Mg2NiGa2 [C2/m] | r²SCAN | Ni–Ga nearest-neighbor distance 2.34 Å | Mg–Ga nearest-neighbor distance 2.77 Å | Mg–Ni nearest-neighbor distance 2.78 Å
monoclinic MgZn2Ga6 [C2/c, no. 15] | r²SCAN | Zn 3d projected DOS at the Fermi level (states/eV per Zn atom) 0.011 | Ga 4s projected DOS at the Fermi level (states/eV per Ga atom) 0.054 | Ga 4p projected DOS at the Fermi level (states/eV per Ga atom) 0.29
orthorhombic Cd3ZnO4 [Cmmm, no. 65] | HSE06 | calculated band gap 0.92 eV; vs experimental value: Cd3ZnO4 (alloy, Fm-3m): optical gap = 2.8 eV
monoclinic C4H2O4 [P21/m, no. 11] | r2SCAN+rVV10 | electron m* at 6° relative to the a–b plane normal 1.3 m_0 | electron effective mass at 6° from the a axis 1.6 m_0 | electron effective mass along the b axis 2.3 m_0
monoclinic RbLaSiSe4 [P21/m, no. 11] | r2SCAN+rVV10 shifted to the HSE06 gap | index of refraction at 589 nm for light polarized 30° from the c-axis 2.37 | refractive index nb at 589 nm 2.47 | refractive index at 589 nm in a direction 11° from the a axis 2.50
hexagonal Sr2Rh12Si7 [P-6, no. 174] | r²SCAN | imaginary dielectric function ε2 (interband only) at 3 eV 12 | imaginary dielectric function ε2 (interband only) at 5 eV 6.1
cubic Rh7Te [Fm-3m, no. 225] | r²SCAN | lightness (L*) 89 | a* value 0.00 | CIE b* 2 | CIE 1976 a,b chroma 2
monoclinic Dy2O3 [C2/m] | r2SCAN shifted to the HSE06 gap (remark: 4f levels left out) | threshold energy for direct absorption of 1 per micrometer 5.87 eV | calculated E_onset − Eg 0.31 eV | threshold energy for direct absorption of 10 per micrometer 6.44 eV | optical absorption coefficient for vertical transitions at a wavelength of 589 nm 0.00 per μm | ideal solar cell efficiency η (thickness L = 0.5 μm, direct absorption) 0.0 %